First-principles data

[MACE-MPA-0 (machine-learned potential)] monoclinic HfTiGe₂Si₂ [C2]: atomic volume = 16.0 Å^3/atom
[PBE] hexagonal zirconium aluminum antimonide Zr₁₀Al₃Sb₃ [P6̄2m], Ge_Al, 1 in every 6 substituted: unit cell dimension a = 8.363 Å, c-axis lattice parameter = 5.722 Å, mean dopant–neighbour distance over the 11 closest atoms = 3.037 Å, volume change per atom = -0.398 %
[GW (G0W0@PBEsol)] NaH [Fm-3m]: theoretical E_gap = 6.02 eV
[PBE+D3(BJ)] rhombohedral Sb2Te3 [R-3m], neutral Te vacancy (3-fold site), under +2% of biaxial strain in the (0001) plane, 35-atom cell: theoretical energy gap between occupied and unoccupied states = 0.197 eV, theoretical max. energy gap near EF = 0.211 eV; vs experiment: undoped Sb2Te3 (rhombohedral, R-3m): band gap 0.3 eV
[PBE] (010)-oriented orthorhombic ordered Ge₀.₅Si₀.₅O₂ surface [Cmmm], 12.4 Å thick film: conduction band minimum below the vacuum level = 5.70 eV
[vdW-DF-cx] (010)-oriented orthorhombic Ti-Ta compound TiTa surface [Cmmm], 13.9 Å thick film: E_vac − EF = 4.68 eV
[HSE06] tetragonal ordered CsCl₀.₅Br₀.₅ [P4/mmm], S_Br, biaxial ε∥ = +1.2% on (001), 25% S: theoretical max. energy gap near EF = 4.210 eV, theoretical energy gap between occupied and unoccupied states = 0.000 eV, total spin moment per cell = 1 Bohr magnetons, maximum atom-resolved spin moment = 0.529 Bohr magnetons
[PET-MAD-S 1.6 (machine-learned potential)] hexagonal niobium molybdenum sulfide NbMoS₄ [P6̄m2], Vac_S[0] (next to 3 Nb), 24-atom cell, μi = μi(pure element) (remark: doubtful: it includes the strain energy of another functional's geometry): formation energy = 2.75 eV
[PBE] monoclinic Ni-Fe compound NiFe [C2/m]: shortest interatomic distance d_min = 2.460 Å
[Stillinger-Weber (force field)] cubic ordered CdSe₀.₂₅S₀.₇₅ [P4̄3m]: atomic volume = 25.5 Å^3/atom
[PBE] tetragonal ruthenium nickel silicide RuNi₂Si₆ [I4/mmm]: atomic volume = 14.0 Å^3/atom
[PBEsol] tetragonal strontium lead titanium oxide Sr₂PbTiO₆ [I4/m]: unit cell dimension a = 5.650 Å, c-axis lattice parameter = 8.223 Å, crystal density = 6.658 g/cm3, mean nearest-neighbour distance = 2.094 Å, average bond length from Sr to its 8 closest atoms = 2.696 Å
[PBE] hexagonal niobium molybdenum nitride NbMoN₂ [P6₃/mmc]: unit cell dimension a = 2.889 Å, c-axis lattice parameter = 11.58 Å
[PBE] D022 VAl3 [I4/mmm], (100) surface, 5.7 Å film: magnetic moment = 0.12 Bohr magnetons per atom
[PBEsol] (001)-oriented monoclinic Al-Cu compound Al₂Cu surface [P2/m], 6.5 Å thick film: N(E) within ~0.2 eV of EF = 0.397 states/eV per atom
[PET-MAD-S 1.6 (machine-learned potential)] rhombohedral aluminum vanadium carbide AlVC₂ [R3m], Pb_Al, 1 in every 7 substituted: substitution energy E_sub = 2.88 eV
[PBE+D3(BJ)] rhombohedral BiAlO3 [R3c], (11-20) surface, 8.1 Å film (remark: doubtful: it includes the strain energy of another functional's geometry): surface energy = 1.49 J/m2
[PBE] rhombohedral ordered Ge₀.₈₇₅Si₀.₁₂₅ [R3m], Al_Si, 1 in every 4 substituted: theoretical energy gap between occupied and unoccupied states = 0.000 eV
[PBEsol] GaNbC2 [P63mc], (10-10) surface, 8.9 Å film: conduction band minimum below the vacuum level = 2.96 eV
[PBE] trigonal GeSiCSn [P3m1], B_C, 25% B substitution: N(E) within ~0.4 eV of EF = 0.121 states/eV per atom
[SevenNet-l3i5 (machine-learned potential)] tetragonal HfZr₂CN₂ [I4mm]: atomic volume = 12.4 Å^3/atom
[AM05] orthorhombic HfSiSn₂O₈ [Immm] (remark: doubtful: it includes the strain energy of another functional's geometry): formation energy per atom = -2.23 eV per atom
[HSE06@PBE] rock-salt TlBr [Fm-3m]: theoretical minimum direct energy gap = 2.502 eV; vs experiment: TlBr (Pm-3m): smallest direct gap 3.05 eV (optical)
[PBE+D3(BJ)] trigonal SnPtS₂Se₂ [P3m1], vanadium substituting for Sn, 1 in every 4 substituted: substitution energy E_sub = -0.63 eV